Within PBE, hexagonal cesium tetrafluoroaluminate is found to have a volume of 17.0 Å³ per atom. In the lab, it shows a volume of 16.12 Å³/atom (diffraction).
Within r²SCAN, SmAuAs2 (space group Pnma) is found to have a volume of 21.4 Å³ per atom.
Within PBE, HgCd2I6 (space group F222) is found to have a volume of 70.4 Å³ per atom.
Within r²SCAN+U, TiCrO₄ (space group Cmmm) is found to have a volume of 10.1 Å³ per atom.
Within r²SCAN, Be₅ZnN₄ (space group P3̄m1) is found to have a volume of 7.5 Å³ per atom.
Within r²SCAN, NiCa₆P₄ (space group P6₃mc) is found to have a volume of 22.7 Å³ per atom.
SBr4 (space group Fdd2) was studied in r²SCAN+rVV10, where its volume equals 28.3 Å³ per atom.
Co₂EuSi₂ (space group I4/mmm) was studied in PBE, where its volume equals 15.4 Å³ per atom.
Within PBE, cesium hexachlorostannate (space group P3̄m1) is found to have a volume of 34.6 Å³ per atom. In experiments on Cs2SnCl6 (Fm-3m), the volume is 30.77 Å³/atom (diffraction).
Within r²SCAN+U, V₂CsF₇ (space group C2) is found to have a volume of 16.5 Å³ per atom.
CaIF (space group P4/nmm) was studied in rev-vdW-DF2, where its volume equals 24.0 Å³ per atom.
Within r²SCAN, Mn₂MgLiS₄ (space group Imma) is found to have a volume of 17.0 Å³ per atom.
Mn₃La₂P₄ (space group Ibam) was studied in r²SCAN, where its volume equals 20.0 Å³ per atom.
Within r²SCAN+U, FeYF₆ (space group R3̄) is found to have a volume of 15.7 Å³ per atom.
Within r²SCAN, In₄K (space group I4/mmm) is found to have a volume of 29.9 Å³ per atom.
Cu₂Mn₂Sr₃As₄ (space group Immm) was studied in r²SCAN, where its volume equals 22.4 Å³ per atom.